First-principles data

Q: What does PBEsol give for GaSn₂ (space group Fm-3m, cubic) (on the lattice of AgSn2)?
A: The stiffness matrix element C11 is 71.60 GPa, the stiffness matrix element C12 is 58.62 GPa and the stiffness matrix element C44 is -8.15 GPa.

Q: What does PET-OMat-S (machine-learned potential) give for NiSb₃ (space group Im-3, cubic) (on the lattice of RhSb3) (remark: without LO-TO splitting)?
A: The ω_max(Γ) is 191 cm⁻¹.

Task: estimate the PBEsol result for Sr₂ZrNbO₆ (space group P4/mmm, tetragonal) (remark: doubtful: it includes the strain energy of another functional's geometry).
Answer: formation energy per atom -3.12 eV/atom

Q: What does WC give for ReMoO₆ (space group Cmmm, orthorhombic)?
A: The N(E) within ~0.4 eV of EF is 0.220 states/eV per atom.

Q: What does vdW-DF-cx give for LaYAl₂O₆ (space group R32, rhombohedral) (+2.4% uniaxial strain along [11-20]) (remark: doubtful: the cells may differ in a second way, such as a distortion that only some of them made, so their differences needn't come from the stated change)?
A: The electron effective mass is 1.08 m_e.

Q: What does WC give for MgReSbBi (space group I4/mmm, tetragonal)?
A: The N(E) within ~0.2 eV of EF is 0.772 states/eV per atom.

Q: What does PBE give for ScCuTe₂ (space group P3m1, trigonal) (-1% uniaxial strain along [11-20])?
A: The strain averaged over the two transverse directions is 0.323 %.

Measurements on unstrained ZrO2 (Pca21) find a volume of 11.28 Å³/atom (diffraction).
Task: estimate the PBE result for zirconia (space group Pca2₁, orthorhombic) (-0.8% uniaxial strain along [001]).
Answer: average volume per atom 11.6 Å³ per atom